YRu3B2 (P6/mmm): calculated and measured properties

Band gap
- calculated, r2SCAN meta-GGA: 0.00 eV
- calculated, PBEsol+DMFT: 0.00 eV
- calculated, MS-B86bl: 0.00 eV
- calculated, GGA-PBEsol: 0.00 eV
- calculated, HSE06 hybrid DFT: 0.00 eV
- calculated, vdW-DF-cx: 0.00 eV
- calculated, PBEsol+SOC: 0.00 eV
- calculated, BEEF-vdW: 0.00 eV
- calculated, r²SCAN+SOC: 0.00 eV
- calculated, AM05: 0.00 eV
- calculated, DFT-LDA: 0.00 eV
- calculated, GGA-PBE: 0.00 eV
- calculated, HSE12s: 0.00 eV
- calculated, LDA (VWN): 0.00 eV
- measured: 0 eV (a metal, no gap)

Lattice constant a
- calculated, r2SCAN meta-GGA: 5.479 Å
- calculated, GGA-PBEsol: 5.452 Å
- measured: 5.471 Å (hexagonal CeCo3B2 type)
- measured: 5.475 Å (powder X-ray diffraction)
- measured: 5.483 Å (295 K, powder X-ray diffraction)
- measured: 5.481 Å (diffraction)

Superconducting temperature
- calculated, r²SCAN, by Allen and Dynes formula: 4 K
- calculated, anisotropic Eliashberg theory in r²SCAN: 5.3 K
- calculated, r2SCAN meta-GGA: 3.4 K
- calculated, isotropic Eliashberg theory in r²SCAN: 3.4 K
- calculated, r²SCAN, by McMillan's formula: 3.9 K
- measured: 0.71 K (from the heat capacity, on a polycrystal)

Electron-phonon coupling
- calculated, linear response in r²SCAN: 0.66
- calculated, r2SCAN meta-GGA: 0.66
- measured: 0.43 (polycrystal, by McMillan's formula, inverted McMillan formula)
- measured: 0.35 (polycrystal, by McMillan's formula, inverted McMillan formula)

Volume
- calculated, MS-B86bl: 13.08 Å³/atom
- calculated, HSE12s: 12.81 Å³/atom
- calculated, r2SCAN meta-GGA: 13.07 Å³/atom
- calculated, GGA-PBE: 13.23 Å³/atom
- calculated, BEEF-vdW: 13.32 Å³/atom
- calculated, MACE-MPA-0 (machine-learned potential): 13.35 Å³/atom
- calculated, PET-OMAD-S (machine-learned potential): 12.84 Å³/atom
- calculated, r²SCAN+SOC: 13.07 Å³/atom
- calculated, DFT-LDA: 12.55 Å³/atom
- calculated, the RPA on the volume (on r²SCAN's orbitals): 13.07 Å³/atom
- calculated, GGA-PBEsol: 12.85 Å³/atom
- calculated, HSE06 hybrid DFT: 12.89 Å³/atom
- calculated, r²SCAN+rVV10: 12.98 Å³/atom
- calculated, PET-OMat-S (machine-learned potential): 13.23 Å³/atom
- measured: 13.13 Å³/atom (diffraction)

Lattice constant c
- calculated, GGA-PBEsol: 2.996 Å
- calculated, r2SCAN meta-GGA: 3.022 Å
- measured: 3.028 Å (diffraction)
- measured: 3.027 Å (hexagonal CeCo3B2 type)
- measured: 3.022 Å (295 K, powder X-ray diffraction)
- measured: 3.027 Å (295 K, powder X-ray diffraction)

Debye temperature
- calculated, PET-OMAD-S (machine-learned potential): 469.9 K
- calculated, GGA-PBEsol: 509.6 K
- calculated, r2SCAN meta-GGA: 503 K
- measured: 420 K (polycrystal, calorimetric, low-temperature heat capacity)